Computed values

Sr4La5In5Ta2O24 in P1, no. 1 was studied in DD-r2SCANH with spin-orbit coupling, where its calculated VBM–CBM gap equals 5.40 eV.
Mg3Se2S in Cc was studied in HSEsol, where its calculated VBM–CBM gap equals 3.74 eV.
Within r2SCANh, Zn20Al19As18P3S20 in Cm, no. 8 is found to have a calculated VBM–CBM gap of 1.67 eV.
Within r2SCAN0, Ba35ZnO36 in P1, no. 1 is found to have a calculated VBM–CBM gap of 4.90 eV.
BaHfGe2O7 in P2_1/c, no. 14 was studied in HSE06, where its calculated VBM–CBM gap equals 5.71 eV.
Within HSE06, calcium telluride (CaTe) in P6_3/mmc, no. 194 is found to have a calculated VBM–CBM gap of 2.76 eV. In experiments on CaTe (Fm-3m), the optical gap is 4.1 eV.
HfZrI8 in P-1, no. 2 was studied in HSE06, where its calculated VBM–CBM gap equals 2.69 eV.
La4CuAlAs2F2 in P63/mmc was studied in r2SCAN, where its calculated VBM–CBM gap equals 0.00 eV.
Within HSE06, Bi4O7 in P-1 is found to have a calculated VBM–CBM gap of 2.18 eV. Experiment gives Bi4O7 (P-1) a band gap of 1.89 eV (optical gap quoted from earlier work).
Within r2SCAN, Nb3Co2NiSi3 in Pnma is found to have a calculated VBM–CBM gap of 0.00 eV.
PbO in Aem2 was studied in G0W0 with spin-orbit coupling, where its calculated VBM–CBM gap equals 2.79 eV. In experiments on PbO (α, P4/nmm), the band gap is 1.96 eV (direct).
Within r2SCAN, LiBaYS3 in Cmcm is found to have a calculated VBM–CBM gap of 2.25 eV.
Ga3AlN4 in Pm was studied in r2SCAN, where its calculated VBM–CBM gap equals 2.89 eV. Experimentally, Al0.25Ga0.75N (alloy) has an optical gap of 4.2 eV (film, nanostructure, 10 K, approximate absorption edge, waveguide layer in GaN quantum dot heterostructure, photoluminescence excitation).
MgThGe3O9 in R-3 was studied in r2SCAN, where its calculated VBM–CBM gap equals 4.98 eV.
Within r2SCAN+rVV10, TlNb3O6 in R-3 is found to have a calculated VBM–CBM gap of 0.22 eV.
Within G0W0 with spin-orbit coupling, AgZn2AlTe4 in I-42m is found to have a calculated VBM–CBM gap of 2.12 eV.
Within G0W0 with spin-orbit coupling, HgZnBeTe3 in C222_1, no. 20 is found to have a calculated VBM–CBM gap of 1.86 eV.
half-Heusler lithium zinc arsenide was studied in G0W0 with spin-orbit coupling, where its calculated VBM–CBM gap equals 1.69 eV. In the lab, LiZnAs (F-43m) shows a band gap of 1.51 eV.
Within HSE06, Sn2GeO6 in Pbcn, no. 60 is found to have a calculated VBM–CBM gap of 3.24 eV.
Within HSE06, Zn2NiO4 in Cmmm is found to have a calculated VBM–CBM gap of 0.00 eV.
mercury(II) molybdate (HgMoO4) in C2/c, no. 15 was studied in DD-r2SCANH with spin-orbit coupling, where its calculated VBM–CBM gap equals 4.12 eV.
Within PBEsol, LiMg4PdF12 in P2_12_12, no. 18 is found to have a calculated VBM–CBM gap of 0.80 eV.
Y6Ge17 in P6_3/mcm, no. 193 was studied in r2SCAN, where its calculated VBM–CBM gap equals 0.00 eV.
Within r2SCAN, W6O17 in P2/m, no. 10 is found to have a calculated VBM–CBM gap of 0.00 eV.